Formula  Symmetry  Case  measured  Theory  Remark  ω_max(Γ) [cm-1]
CaAuLiGe₂ (calcium gold lithium germanide)  I4̄m2, no. 119  -  -  r2SCAN  without LO-TO splitting  369
Zr4N4At3Br  Fmm2  -  -  rVV10  without LO-TO splitting  724
niobium disulfide (NbS₂)  R3̄m, no. 166  at 1 GPa  NbS2 (3-layer polytype, R3m) at ambient pressure: highest zone-centre phonon = 450 cm⁻¹ (Raman spectroscopy)  BEEF-vdW  without LO-TO splitting  391
SnB₂TiO₆  R3̄, no. 148  -  -  SevenNet-l3i5 (machine-learned potential)  without LO-TO splitting  1150
PbTe₂ (lead telluride)  I4/mcm, no. 140  +4.5% shear strain between [110] and [001]  -  LDA  without LO-TO splitting  165
Al₂Ga₂AsSb₃  P3m1, no. 156  -2% biaxial strain in the (11-20) plane  -  PBEsol  without LO-TO splitting  340
Y₃Te₂Se  P3̄m1, no. 164  -  -  LDA  without LO-TO splitting  217
TiTaSnSe6  P3m1  on the lattice of HfTaSnSe6  -  r2SCAN+D3(BJ)  without LO-TO splitting  285
ScNiCoIn intermetallic  F4̄3m, no. 216  on the lattice of ScIrCoIn  -  PET-OMat-S (machine-learned potential)  without LO-TO splitting  223
tungsten dioxide (WO₂)  Fm3̄m, no. 225  -  -  r2SCAN  without LO-TO splitting  553
ZrCo₂P₂ (zirconium cobalt phosphide)  P3̄m1, no. 164  at 4.5 GPa  -  PBEsol  without LO-TO splitting  433
CsCl-type GaCo  -  at 3 GPa  -  r2SCAN  without LO-TO splitting  252
Pb₄AsI₅  C2/m, no. 12  -  -  r2SCAN  without LO-TO splitting  146
TiNbMoCu intermetallic  F4̄3m, no. 216  -  -  r2SCAN  without LO-TO splitting  237
HfZrRu₂Sb₂ (hafnium zirconium ruthenium antimonide)  P4̄m2, no. 115  -  -  r2SCAN  without LO-TO splitting  202
HfSrAs₂O₈  P3̄m1, no. 164  -  -  PBEsol  without LO-TO splitting  975
CaIrMnSi₂ (calcium iridium manganese silicide)  I4̄m2, no. 119  -  -  r2SCAN  without LO-TO splitting  392
GaInRbCsO₄  I4̄, no. 82  -  -  r2SCAN  without LO-TO splitting  741
CSi₇  Pmm2, no. 25  -  -  r2SCAN  without LO-TO splitting  700
Al₆Sr₄O₁₂Te  I4̄3m, no. 217  -  -  r2SCAN  without LO-TO splitting  949
Ta₆CN₂  P3̄1m, no. 162  -  -  PBEsol  without LO-TO splitting  711
Rb₂NaZnF₆ (rubidium sodium zinc fluoride)  Fm3̄m, no. 225  -  -  PET-MAD-S 1.6 (machine-learned potential)  without LO-TO splitting  457
H₄PbNCl₃  R3, no. 146  +3.38% shear strain between [1-100] and [0001]  -  PBEsol  without LO-TO splitting  3280
scheelite strontium tungstate  I4₁/a, no. 88  +1.6% uniaxial strain along [110], other dimensions held  unstrained SrWO4 (I41/a): highest zone-centre phonon = 921 cm⁻¹ (room-temperature Raman scattering)  r2SCAN  without LO-TO splitting  929